| formula | symmetry | theory | remark | result | experiment |
|---|---|---|---|---|---|
| Be2Ru3Y | P6/mmm | LDA | - | density 8.22 g/cm³; states at Fermi level 1.27 per eV per atom | - |
| MnFe2O4 | R3m | r²SCAN | - | largest atomic moment 3.83 μB; magnetisation 0.75 T; size of the spin polarisation at Fermi level 8 %; lead of parallel spins over the best other order -248 meV per magnetic atom | MnFe2O4 (spinel, Fd-3m): ordered moment 4.6 μB (for Mn, 4.2 K, tetrahedral A-site average, about 81% Mn, rest Fe, neutron diffraction), saturation magnetisation 0.5 T (293 K) |
| SrCrF6 | C2/m | r2SCAN+U | the magnetic order is undecided | net moment 0.2 μB per atom | - |
| La2Mo3O12 | C222 | GGA-PBE | - | density 3.49 g/cm³; energy above competing phases 95 meV/atom; cohesive energy 6.30 eV/atom | La2Mo3O12 (C2/c): density 4.77 g/cm³ (289 K) |
| CdPbF4 | P4/mmm | r²SCAN | - | volume 15 Å³ per atom | - |
| TiFeNi2 | P4/mmm | r²SCAN | - | largest atomic moment 2.37 μB; magnetisation 0.46 T; size of the spin polarisation at Fermi level 87 %; lead of parallel spins over the best other order 92 meV per magnetic atom | - |
| Zn3In2S6 | P3m1 | HSE06 | - | computed band gap 1.0 eV | band gap 2.74 eV (powder, diffuse reflectance) |
| Sn2RbCsI6 | Imm2 | HSEsol | - | computed band gap 1.1 eV | Cs0.5Rb0.5SnI3 (alloy, Pnma): band gap 1.5 eV (film, photoluminescence peak) |
| UMnNiO6 | P312 | r2SCAN+U | - | net moment 0.0 μB per atom | - |
| Tc3Li5O13 | P63 | r²SCAN | - | computed band gap 1.4 eV | - |
| Lu3Gd2P4 | R-3m | r2SCAN+rVV10 | - | net moment 0.0 μB per atom | - |
| AuI2Br | P-1 | r2SCAN+rVV10 | - | computed least direct gap 0.63 eV | - |
| BiGa2Au2 | P-3m1 | r²SCAN | - | density 11.18 g/cm³; energy above competing phases 64 meV/atom; cohesive energy 3.07 eV/atom; states at Fermi level 0.36 per eV per atom | - |
| rubidium orthovanadate | Cc | r²SCAN | - | density 3.83 g/cm³; energy above competing phases 38 meV/atom; cohesive energy 4.60 eV/atom | - |
| TaMnPt2Sn2 | I-42d | GGA-PBE | - | energy of formation -0.4 eV per atom | - |
| CsCrWN4 | R-3m | r²SCAN | - | energy of formation -0.5 eV per atom | - |
| Au3P3H4 | I212121 | r²SCAN | - | density 6.25 g/cm³; cohesive energy 3.06 eV/atom | - |
| LuPrSe3 | Cmcm | r2SCAN+rVV10 | - | volume 26 Å³ per atom | volume 25.67 Å³/atom (193 K, diffraction) |
| WFe3Li4O8 | C2 | r2SCAN+U | - | volume 10 Å³ per atom | - |
| YbScS2 | R-3m | r²SCAN | - | net moment 0.0 μB per atom | - |
| AlAu2La | Cmcm | GGA-PBE | - | shear modulus 20.7 GPa; Young's modulus 58 GPa | - |
| ThNaKF6 | P-3 | r2SCAN+rVV10 | - | net moment 0.0 μB per atom | - |
| lutetium orthotantalate | P21 | HSE06 | - | computed least direct gap 5.42 eV; density 10.36 g/cm³; energy above competing phases 67 meV/atom | LuTaO4 (phase not stated): density 9.75 g/cm³ |
| Sn2SiS4 | Fd-3m | r²SCAN | - | density 3.94 g/cm³; energy above competing phases 193 meV/atom; cohesive energy 3.70 eV/atom; states at Fermi level 0.22 per eV per atom | Sn2SiS4 (monoclinic, P21/c): density 3.869 g/cm³ (X-ray density) |